Simulation summary

Within GFN1-xTB (tight binding), SiC (space group P3m1) (-1.5% biaxial strain in the (0001) plane) is found to have a theoretical E$_{g}$ of 2.16 eV. Experimentally, unstrained SiC (α, P63mc) has a band gap of 3.1 eV (300 K). Within HSE06, RbKDy$_{2}$S$_{4}$ (space group #12) is found to have a net magnetization of 1.25 μB per atom. Hg$_{2}$Nb$_{2}$O$_{7}$ (space group #227) was studied in r²SCAN+SOC, where its average volume per atom equals 13.1 Å3/atom. Within r²SCAN, TiWCP (space group R3m) (+3.6% biaxial strain in the (10-10) plane) is found to have a D(E) averaged from about 0.2 eV below to about 0.2 eV above E$_{F}$ of 0.550 states/eV per atom, a Fermi-surface average of v$_{F}$ of 3.744 10⁵ m/s, an E(ε) − E(0) of 38.73 meV/atom and a half-trace of the in-plane stress tensor (compression negative) of 12.44 GPa. Within PBEsol, MgIn3 (space group Pm-3m) is found to have a lowest optical phonon frequency at Γ (imaginary shown as negative) of 70.44 1/cm. Within LDA (VWN), C15 Au$_{2}$Pb is found to have a theoretical E$_{g}$ of 0.00 eV. Experimentally, Au2Pb (Fd-3m) has a band gap of 0 eV (a metal, no gap). InGa$_{2}$N$_{2}$As (space group #44) was studied in PET-MAD-S 1.6 (machine-learned potential), where its bulk modulus K equals 117 GPa. GaB2N2P (space group P3m1) (at 4 GPa) was studied in HSE06@PBE, where its theoretical smallest direct gap equals 1.754 eV. Within MACE-MPA-0 (machine-learned potential), W$_{4}$Mo$_{3}$ (space group #107) is found to have an average volume per atom of 16.3 Å3/atom. InGaAlP3 (space group Imm2) was studied in PBEsol (remark: doubtful), where its average electron effective mass equals 0.17 m0. tungsten digermanide (space group #139) (pressure: 4.5 GPa) was studied in PBE, where its D(E) averaged from about 0.2 eV below to about 0.2 eV above E$_{F}$ equals 0.297 states/eV per atom and its Fermi-surface average of v$_{F}$ equals 4.700 10⁵ m/s. BaCaF$_{4}$ (space group #166) ((11$\bar{2}$0) in-plane biaxial strain of -0.75%) was studied in PBEsol, where its E(ε) − E(0) equals 0.558 meV/atom and its half-trace of the in-plane stress tensor (compression negative) equals -0.702 GPa. Within PBEsol, LaZrNO2 (space group Pmma) is found to have an average electron effective mass of 0.51 m0. anatase TiO2 (space group I41/amd) (+2.4% uniaxial strain along [001], other dimensions held) was studied in Buckingham (force field) (remark: without LO-TO splitting), where its ω$_{max}$(Γ) equals 810 1/cm. In the lab, unstrained TiO2 (anatase, I41/amd) shows a highest zone-centre phonon of 639 cm⁻¹ (powder, Raman). Sc2ZnSi (space group P4/mmm) (at 4.5 GPa) was studied in PBEsol, where its a equals 3.287 Å, its length of lattice vector c equals 6.208 Å, its mass density equals 4.541 g/cm³, its avg. NN distance r$_{NN}$ equals 2.791 Å, its distance from silicon to the closest atom in its first coordination shell equals 2.788 Å and its first-shell Si bond distance (max.) equals 3.287 Å. Within LDA, ScIn2GaN4 (space group Cm) is found to have a theoretical E$_{g}$ of 1.01 eV. Ag$_{6}$TiMn$_{2}$F$_{18}$ (space group #164) was studied in r²SCAN, where its maximum local spin moment equals 3.020 μ_B. Hf$_{4}$ZrC$_{5}$ (space group #139) (+1.5% (001) biaxial strain, out-of-plane dimension fixed) was studied in PET-OMat-S (machine-learned potential), where its E(ε) − E(0) equals 10.01 meV/atom and its half-trace of the in-plane stress tensor (compression negative) equals 8.190 GPa. Ni$_{6}$HgSn (space group #166) was studied in WC (remark: doubtful), where its D(E) averaged from about 0.2 eV below to about 0.2 eV above E$_{F}$ equals 0.839 states/eV per atom. Within GLLB-SC, fluorite calcium fluoride is found to have a direction-averaged hole mass m$_{h}$ (harmonic mean) of 2.504 m0. Within PBE+D3(BJ), Al$_{4}$TeSe$_{2}$S (space group #156) (in the Ga$_{4}$TeSe$_{2}$S lattice) is found to have an avg. NN distance r$_{NN}$ of 2.478 Å and a mean Al-site bond distance (CN = 4) of 2.501 Å. Within r²SCAN, Sn3Si2 (space group Cm) (-2% biaxial strain in the (001) plane) is found to have a first-shell Sn bond distance (max.) of 2.830 Å and a (001) out-of-plane strain of 1.377 %. Within PBE+D3, Al$_{2}$AsSb (space group #160) (+1.5% (0001) biaxial strain, out-of-plane dimension fixed) (remark: without LO-TO splitting) is found to have an ω$_{max}$(Γ) of 346 1/cm. AgAl$_{3}$ (space group #221) (in the CuAl$_{3}$ lattice) was studied in PBEsol, where its lowest optical phonon frequency at Γ (imaginary shown as negative) equals 136.9 1/cm. MgCdSe2 (space group R-3m) was studied in PBEsol, where its average volume per atom equals 21.4 Å3/atom. tetramanganese nitride (space group #221) was studied in PBE (remark: doubtful), where its average volume per atom equals 10.6 Å3/atom. Experimentally, it has a volume of 11.57 Å³/atom (diffraction). WMoSTe2Se (space group Pmn21) (+3.6% biaxial strain in the (010) plane) was studied in PBE+D3(BJ), where its E(ε) − E(0) equals 31.04 meV/atom and its half-trace of the in-plane stress tensor (compression negative) equals 6.274 GPa. PtNi5 (space group Pmmm) (-3% uniaxial strain along [001]) was studied in PBE, where its D(E) averaged from about 0.2 eV below to about 0.2 eV above E$_{F}$ equals 1.605 states/eV per atom, its spin polarization near E$_{F}$ equals -74.79 %, its maximum local spin moment equals 0.690 μ_B, its E(ε) − E(0) equals 8.672 meV/atom and its longitudinal stress in uniaxial tension (+) or compression (−) equals -8.232 GPa. Within r²SCAN+rVV10, Sn$_{3}$Pb$_{3}$C$_{4}$Ge$_{2}$ (space group #156) is found to have a mass density of 7.588 g/cm³, an avg. NN distance r$_{NN}$ of 2.291 Å, an a of 3.660 Å, a length of lattice vector c of 22.09 Å and an average first-shell bond length around the Pb site of 2.278 Å. PtRuGeSi (space group #6) was studied in SevenNet-l3i5 (machine-learned potential) (remark: without LO-TO splitting), where its ω$_{max}$(Γ) equals 374 1/cm. In$_{2}$GeSiO$_{7}$ (space group #8) was studied in MACE-MPA-0 (machine-learned potential), where its lowest optical phonon frequency at Γ (imaginary shown as negative) equals 96.08 1/cm. r-boron nitride was studied in LDA, where its elastic stiffness constant C$_{33}$ equals 29.92 GPa, its elastic stiffness constant C$_{44}$ equals 6.44 GPa and its isotropic Poisson ratio (VRH) equals 0.220. In experiments on BN (cubic, F-43m), the Poisson's ratio is 0.15.